Calculated properties

BaW31 (Fm-3m, #225) by r2SCAN => net spin moment 0.0 μB per atom
Sr6CaSn(BO3)6 (R-3, #148) by r2SCAN => calculated energy band gap 4.8 eV
ThHf4N6 (Cmcm, #63) by r2SCAN => calculated density 12.27 g cm⁻³, energy relative to the most stable decomposition products -13 meV/atom, atomization energy per atom 7.39 eV atom⁻¹, DOS at the Fermi level 0.27 per eV per atom
ordered CdTe0.5S0.5 (P-4m2, #115) by r2SCAN+rVV10 => mean sound velocity (Debye average) 1.80 km s⁻¹, maximum speed of sound in any direction 3.82 km s⁻¹, slowest speed of sound in any crystal direction 1.23 km s⁻¹, acoustic impedance Z (polycrystal) 19.5 MRayl, minimum lattice thermal conductivity at room temperature (Cahill model) 0.38 W/m-K
LaPdAs (P63/mmc, #194), (10-13) slab by r2SCAN => specific surface energy 1.1 J/m^2
Bi2In2Se5 (P-3m1, #164) by r2SCAN+rVV10 => modulus of rigidity 17 GPa, E-modulus 43 GPa
KSrBiHfO6 (F-43m), (311) surface by r2SCAN (remark: may be polar) => specific surface energy 1.2 J/m^2
PbHg2I6 (C2/c, #15) by G0W0@r2SCAN (with r2SCAN's spin-orbit coupling added) => calculated direct QP gap (G₀W₀+SOC) 2.93 eV, calculated G0W0+SOC direct–fundamental gap difference 0.20 eV
Al2GeTe (I-42d), Bi on Te's site by the study of a defect (r2SCAN+rVV10, against HSE06's band edges) => ΔE_f of the defect at midgap under optimal growth conditions for its formation 0.45 eV
V64AgAl31C32 (P-6m2, #187) by r2SCAN => atomic volume 12 Å³/atom
CClF3 (Cmc21, #36) by r2SCAN+rVV10 => atomic volume 15 Å³/atom
BaMg2O3 (P-3m1) by r2SCAN => formation energy from the elements -2.6 eV atom⁻¹
Y2Cu3Si (Pmm2) by r2SCAN => net spin moment 0.0 μB per atom
GaSnTe (R-3m), (0001) surface by r2SCAN+rVV10 => vacuum work function 4.4 eV
BeSiAsP (Cc), Se on As's site by the study of a defect in HSE06 (with r2SCAN's lattice and size correction) => HSE06 donor charge transition level below the conduction band minimum 0.13 eV, distance of the deepest charge transition level from the closer band edge, calculated with HSE06 0.13 eV
SnSO4 (Pnma, #62) by r2SCAN+rVV10 => calculated density 4.30 g cm⁻³, energy relative to the most stable decomposition products 54 meV/atom, atomization energy per atom 4.51 eV atom⁻¹ [experiment: density = 4.2 g/cm³]
anatase (TiO2) by r2SCAN+U+rVV10 => compression modulus 200 GPa [experiment: bulk modulus = 179 GPa (anatase, isothermal, high-pressure compression)]
Th5Tc3 (P63/mcm, #193), (10-11) slab by r2SCAN+rVV10 => specific surface energy 1.4 J/m^2
MoZn7 (Fm-3m, #225), (311) slab by PBEsol => specific surface energy 1.5 J/m^2
NdTh2N3 (Fddd, #70), (010) slab by r2SCAN => r2SCAN energy change on adsorption of CH4 without dissociation -0.12 eV
Pr2(CN2)3 (C2/m, #12) by r2SCAN => modulus of rigidity 34 GPa, E-modulus 91 GPa
Ba24Sr11ZnO36 (Pm, #6) by r2SCAN0 => calculated density 5.76 g cm⁻³, energy relative to the most stable decomposition products 40 meV/atom
Sr6HfO8 (Fm-3m, #225) by HSE06, of the electrons alone, at long wavelengths => real part of the refractive index 1.790, n_max − n_min 0.000
Nb16NiRu8B16 (P1, #1), nonmagnetic calculation by r2SCAN => atomic volume 12 Å³/atom
BaNi2Ge (Pmmn, #59), (001) slab by RPA, on RPBE's structures => CO adsorption energy (RPA) -1.20 eV
HgTe (P3221, #154) by r2SCAN => formation energy from the elements -0.2 eV atom⁻¹ [experiment: HgTe (F-43m): formation enthalpy = -7.6 kcal/mol (298 K)]
UCoGa5 (P4/mmm, #123) by r2SCAN => atomic volume 18 Å³/atom [experiment: volume = 17.21 Å³/atom (diffraction)]
YZr5N6 (C2/m, #12) by r2SCAN => calculated density 7.02 g cm⁻³, energy relative to the most stable decomposition products 24 meV/atom, atomization energy per atom 7.04 eV atom⁻¹, DOS at the Fermi level 0.30 per eV per atom
MgZn2As2 (P-3m1, #164) by HSE06+D3 => atomic volume 18 Å³/atom
ErInTe2 (R-3m, #166) by HSE06 (remark: 4f levels left out) => calculated E_g (direct) 1.49 eV, calculated E_g (with SOC) 0.32 eV
Sr3CaHf4O12 (Pm, #6) by r2SCAN => electronic contribution to the dielectric constant from r2SCAN 4.08
BaCuTeF (P4/nmm) by r2SCAN => atomic volume 23 Å³/atom